Computed values

HISS run on Ba5Ta4O15 (P-3m1), on the r2SCAN structure finished: calculated minimum direct band gap = 5.22 eV
PBE+D3 run on cubic HgF2 finished: a = 5.607 Å [experiment: a = 5.537 Å (fluorite, 298 K)]
r2SCAN+D3 run on L21 Ni2TiIn finished: volume per atom = 13.7 Å3/atom
rev-vdW-DF2 run on monoclinic Li2In2GeS6 (Cc, No. 9) finished: volume per atom = 22.6 Å3/atom [experiment: volume = 22.29 Å³/atom (296 K, diffraction)]
AM05 run on In4Se3 (Pnnm) finished: a = 12.294 Å, b-axis length = 15.166 Å, unit-cell edge length c = 4.126 Å [experiment: a = 15.287, b = 12.306, c = 4.08 Å (powder X-ray diffraction, on the paper's own axes)]
HSE06+D3 run on orthorhombic BaSO4 (Pnma, No. 62) finished: volume per atom = 14.2 Å3/atom [experiment: volume = 14.46 Å³/atom (diffraction)]
r2SCAN0 run on scheelite-type NaIO4 finished: calculated minimum direct band gap = 5.35 eV
vdW-DF2 run on monoclinic Pb4(BO3)2(SO4) (P2_1/c, No. 14) finished: formation energy from the elements = -1.84 eV per atom
DFT (r2SCAN) run on orthorhombic Na2Ga2GeS6 (Fdd2, No. 43) finished: volume per atom = 23.7 Å3/atom [experiment: volume = 23.31 Å³/atom (293 K, diffraction)]
revTPSS run on dhcp La (P63/mmc) finished: incompressibility = 26 GPa [experiment: bulk modulus = 24.3 GPa (300 K)]
r2SCAN+D3 run on A15 V3Sn (Pm-3n, No. 223) (remark: in its own antiferromagnetic order) finished: net magnetic moment μ = 0.00 Bohr magnetons per atom
an optimally tuned hybrid run on Sm4GaSbS9 (Aea2), on the r2SCAN structure (remark: 4f levels left out) finished: calculated Eg = 3.43 eV [experiment: band gap = 2.23 eV (orthorhombic)]
r2SCAN+rVV10 run on BaMnO3 (P63mc) (remark: in its own antiferromagnetic order) finished: net magnetic moment μ = 0.00 Bohr magnetons per atom
vdW-DF2 run on rock-salt BaS finished: volume per atom = 34.9 Å3/atom [experiment: volume = 32.58 Å³/atom (diffraction)]
r2SCAN+rVV10 run on monoclinic LiV3O8 (P2_1/m, No. 11) finished: formation energy from the elements = -2.54 eV per atom
r2SCAN+D3 run on gamma-CuI (F-43m, No. 216) finished: maximum phonon frequency at Γ with the non-analytical term correction = 151 cm^-1, long-wavelength LO phonon frequency ωLO = 151 cm^-1 [experiment: zone-centre LO phonon = 147 cm⁻¹ (zinc blende, 190 K, Raman)]